Simulation summary

With DFT-r2SCAN, we obtain for K3RbF4 (potassium rubidium fluoride) (Cmmm) (remark: without LO-TO splitting) a highest optical phonon frequency at Γ of 270 cm⁻¹.
With BEEF-vdW, we obtain for SnSb2Te4 (R-3m) ((0001) plane strained biaxially by -1.2%) (remark: without LO-TO splitting) a highest optical phonon frequency at Γ of 161 cm⁻¹. In the lab, unstrained SnSb2Te4 (rhombohedral septuple-layer, R-3m) shows a highest zone-centre phonon of 162.4 cm⁻¹ (single crystal, 300 K, Raman).
Calculations on TaMoCN (Pmn21) with DFT-PBEsol (remark: without LO-TO splitting) yield a highest optical phonon frequency at Γ of 716 cm⁻¹.
With DFT-PBEsol, we obtain for B19 TiPd (Pmma) (remark: without LO-TO splitting) a highest optical phonon frequency at Γ of 248 cm⁻¹.
Calculations on BaTa2F6 (barium tantalum fluoride) (P-31m) (in the unit cell of BaV2F6) with SevenNet-l3i5 (machine-learned potential) (remark: without LO-TO splitting) yield a highest optical phonon frequency at Γ of 369 cm⁻¹.
With HISS, we obtain for MoP2 (molybdenum phosphide) (C2/m) (remark: without LO-TO splitting) a highest optical phonon frequency at Γ of 531 cm⁻¹.
With DFT-PBEsol, we obtain for HfZr3Ni2 intermetallic (P4mm) (remark: without LO-TO splitting) a highest optical phonon frequency at Γ of 222 cm⁻¹.
Calculations on WAlO4 (tungsten aluminum oxide) (Cmmm) ((001) plane strained biaxially by -1%) with DFT-PBEsol (remark: without LO-TO splitting) yield a highest optical phonon frequency at Γ of 891 cm⁻¹.
Calculations on ScMoV4 intermetallic (F-43m) with HSE12 (remark: without LO-TO splitting) yield a highest optical phonon frequency at Γ of 275 cm⁻¹.
With PET-OMat-S (machine-learned potential), we obtain for CaMoAsO6 (P312) (in the unit cell of BaMoAsO6) (remark: without LO-TO splitting) a highest optical phonon frequency at Γ of 611 cm⁻¹.
Calculations on CuZnHgBSe4 (I-4) (in the unit cell of CuZnHgBS4) with DFT-r2SCAN (remark: without LO-TO splitting) yield a highest optical phonon frequency at Γ of 702 cm⁻¹.
Calculations on MgTe (magnesium telluride) (R-3m) with rev-vdW-DF2 (remark: without LO-TO splitting) yield a highest optical phonon frequency at Γ of 250 cm⁻¹.